Simulation summary

Calculations on A15-type GeV$_{3}$ (-0.5% [001] uniaxial strain) with TM yield a volume of 13.2 Å³ per atom. As measured, unstrained GeV3 (Pm-3n) has a volume of 13.69 Å³/atom (diffraction).
With HSE06, we obtain for ZnO [P3m1] (+2.4% biaxial strain in the (0001) plane) a volume of 12.3 Å³ per atom. When unstrained ZnO (P63mc) is measured, the volume is 11.90 Å³/atom (293 K, diffraction).
Calculations on W2B [I4/mcm] with PET-OMAD-S (machine-learned potential) yield a volume of 12.2 Å³ per atom. When it is measured, the volume is 12.26 Å³/atom (diffraction).
With r²SCAN+D4, we obtain for ZnIn2O4 [R3m] a volume of 13.0 Å³ per atom.
Calculations on AsO$_{2}$Y$_{2}$ [I4/mmm] with MACE-MPA-0 (machine-learned potential) yield a volume of 18.4 Å³ per atom.
Calculations on Ti5Al2 [C2/m] (at 3 GPa) with HSE06 yield a volume of 16.1 Å³ per atom.
Calculations on Hf$_{3}$InZn$_{2}$ [P4/mmm] (+0.5% [001] uniaxial strain) with PET-OMat-S (machine-learned potential) yield a volume of 19.3 Å³ per atom.
With r2SCAN, we obtain for Ga4P2AsSb [Pmm2] a volume of 22.8 Å³ per atom.
Calculations on Al$_{3}$AsGa$_{2}$P$_{4}$ [Imm2] ((010) in-plane biaxial strain of -1.2%) with GFN1-xTB (tight binding) yield a volume of 21.5 Å³ per atom.
Calculations on Al2PAs [P-4m2] (at 2 GPa) with PET-MAD-S 1.6 (machine-learned potential) yield a volume of 21.1 Å³ per atom.
Calculations on HfLiPtTl [F-43m] with WC yield a volume of 17.1 Å³ per atom.
With HSE12+SOC, we obtain for C$_{2}$N$_{2}$Nb$_{3}$V [P3m1] a volume of 10.4 Å³ per atom.
With MACE-MPA-0 (machine-learned potential), we obtain for AsMg$_{2}$Ni$_{4}$P$_{3}$ [Amm2] a volume of 14.1 Å³ per atom.
With PBEsol, we obtain for Hf2CrRh [P4/mmm] a volume of 16.3 Å³ per atom.
Calculations on CdTe$_{3}$Zn$_{2}$ [Cc] ((001) in-plane biaxial strain of +0.75%) with PBEsol yield a volume of 30.1 Å³ per atom.
Calculations on La$_{4}$P$_{3}$Pt$_{4}$Sb [Imm2] with HSE06 yield a volume of 22.1 Å³ per atom.